Simulation summary

compound	space group	system	observed	theory	remark	result
HfAlIr$_{2}$	Fm$\bar{3}$m, no. 225	-	-	HSE03	doubtful: the cell is unstable against strain in DFT	second-order elastic constant C$_{11}$ -15.56 GPa; second-order elastic constant C$_{12}$ 358.6 GPa; second-order elastic constant C$_{44}$ 89.10 GPa
NbMoS$_{4}$	R3m, no. 160	+4.5% [11$\bar{2}$0]/[1$\bar{1}$00] shear strain	-	rVV10	-	density of states within about 0.2 eV of the Fermi energy 0.470 states/eV per atom; elastic strain energy 7.555 meV atom⁻¹; shear component of the stress tensor 2.826 GPa
FeCo2Pb	Fm-3m	-	-	HISS	without LO-TO splitting	highest phonon wavenumber at q = 0 (without LO–TO splitting) 178 cm^-1
BaCu2O2	I41/amd	+1% uniaxial strain along [001]	-	r²SCAN	-	elastic strain energy 0.470 meV atom⁻¹; applied uniaxial stress (σ > 0 for tension) 0.935 GPa
wurtzstannite Cu$_{2}$ZnSiSe$_{4}$	-	-	-	SOGGA11-X	-	lowest photon energy hν with α ≥ 10 μm⁻¹ 4.567 eV; spectral reflectance at 589 nm 17.50 %; n(589 nm) 2.438; extinction coefficient at 589 nm 0.000; n(193 nm) 3.051; extinction coefficient at 193 nm 1.526
GeH$_{4}$	I$\bar{4}$3m, no. 217	-	-	HSE06+D3	doubtful: two programs disagree under rev-vdW-DF2	volume per atom 15.7 Å³/atom
anti-Ruddlesden–Popper Ca$_{4}$Bi$_{2}$O	-	+4.5% biaxial (100) strain at constant perpendicular cell length	-	PET-OMat-S (machine-learned potential)	-	elastic strain energy 31.71 meV atom⁻¹; mean in-plane stress σ$_{∥}$ (positive = tensile) 3.756 GPa
ordered ZnS$_{0.625}$Se$_{0.25}$Te$_{0.125}$	P3m1, no. 156	-	-	HSE	-	calculated smallest direct gap 1.183 eV; median optical transition energy E$_{med}$ 6.736 eV
wolframite-type ScTaO$_{4}$	-	under uniaxial strain of +2.4% in the [010] direction, other dimensions fixed	-	GGA-PBEsol	-	elastic strain energy 4.770 meV atom⁻¹; applied uniaxial stress (σ > 0 for tension) 5.900 GPa
La6SiC2I6	C2/m	-	-	SevenNet-l3i5+D3(BJ) (machine-learned potential)	-	formation energy per atom -1.21 eV atom⁻¹
Ba$_{4}$Hf$_{3}$RuO$_{12}$	P4/mmm, no. 123	-	-	r²SCAN	-	calculated energy band gap 0.00 eV
W$_{5}$Mn$_{3}$	P4/mmm, no. 123	-	-	r²SCAN	-	volume per atom 14.6 Å³/atom
Na2CuBr4	Cmmm	-	-	PBEsol+SOC	-	density of states within about 0.2 eV of the Fermi energy 0.506 states/eV per atom; largest local magnetic moment (spin contribution) 0.441 Bohr magnetons; maximum magnitude of the site-projected orbital moment 0.031 Bohr magnetons
Ge$_{2}$SnTiO$_{6}$	Fm$\bar{3}$m, no. 225	-	-	GGA-PBEsol	-	volume per atom 12.1 Å³/atom
Ir$_{2}$PtAl$_{3}$	P4/mmm, no. 123	-	-	HSE	-	formation energy per atom -1.15 eV atom⁻¹
cubic Laves phase NbCr$_{2}$	-	3 GPa	-	rVV10	-	density of states within about 0.2 eV of the Fermi energy 1.184 states/eV per atom
La$_{2}$OsRhSi$_{4}$	Amm2, no. 38	uniaxial strain ε = +1% along [100]	-	PET-OMAD-S (machine-learned potential)	-	elastic strain energy 0.923 meV atom⁻¹; applied uniaxial stress (σ > 0 for tension) 1.570 GPa
α-B$_{2}$O$_{3}$	P3$_{1}$21, no. 152	initialized in the P31 phase	formation enthalpy = -1273.5 kJ/mol (hexagonal, 298 K)	PBEsol+D3(BJ)	-	formation energy per atom -2.50 eV atom⁻¹
Y$_{5}$Se$_{7}$	C2/m, no. 12	-	-	HSE	-	density of states within about 0.4 eV of the Fermi energy 0.154 states/eV per atom
Cs$_{3}$SF	Pm$\bar{3}$m, no. 221	lattice parameters set to Rb$_{3}$SF values	-	evGW@r2SCAN	-	calculated energy band gap 5.03 eV
Mo2Co	I4/mcm	-	-	HSE	-	density of states within about 0.2 eV of the Fermi energy 0.754 states/eV per atom
CoPdSi	P4/nmm, no. 129	-	-	r²SCAN	-	density of states within about 0.2 eV of the Fermi energy 0.681 states/eV per atom
BaC$_{2}$	C2/c, no. 15	-	BaC2 (I4/mmm): density = 3.9 g/cm³ (X-ray density)	r²SCAN	-	cell parameter a 7.580 angstrom; b lattice parameter 4.753 angstrom; calculated density 3.823 g/cm3; mean NN distance 1.826 angstrom; β (conventional cell) 109.1 °
rock-salt ScP	-	-	volume = 18.74 Å³/atom (diffraction)	WC	-	volume per atom 18.2 Å³/atom
PbCdSSe	R-3m	-	-	AM05	-	electron effective mass m* 0.19 mₑ
La3Ni2N6	I4/mmm	at 6 GPa	-	r²SCAN	doubtful: the average over energy may be far from the value at the Fermi level itself, and can even change the other way	density of states within about 0.4 eV of the Fermi energy 0.532 states/eV per atom
Zn3HgSSe3	Pm	-	-	Stillinger-Weber (force field)	without LO-TO splitting	highest phonon wavenumber at q = 0 (without LO–TO splitting) 425 cm^-1
TiPt2CoGe2	P-6m2	-	-	HSE	doubtful	volume per atom 14.9 Å³/atom
C$_{5}$H$_{7}$N$_{3}$O$_{3}$	P2$_{1}$/c, no. 14	4 GPa	-	r2SCAN+D3(BJ)	doubtful: two programs disagree under rVV10	b lattice parameter 15.00 angstrom
Ba$_{3}$GaO	Pm$\bar{3}$m, no. 221	-	-	r²SCAN	-	calculated density 5.172 g/cm3; mean NN distance 2.938 angstrom; cell parameter a 5.426 angstrom; mean Ga-site bond distance (CN = 12) 3.837 angstrom
Ti$_{4}$O$_{5}$	I4/m, no. 87	-	-	r²SCAN	-	calculated energy band gap 0.00 eV
Ag$_{4}$Au$_{5}$Zn	P2/m, no. 10	-	-	HSEsol	-	volume per atom 16.6 Å³/atom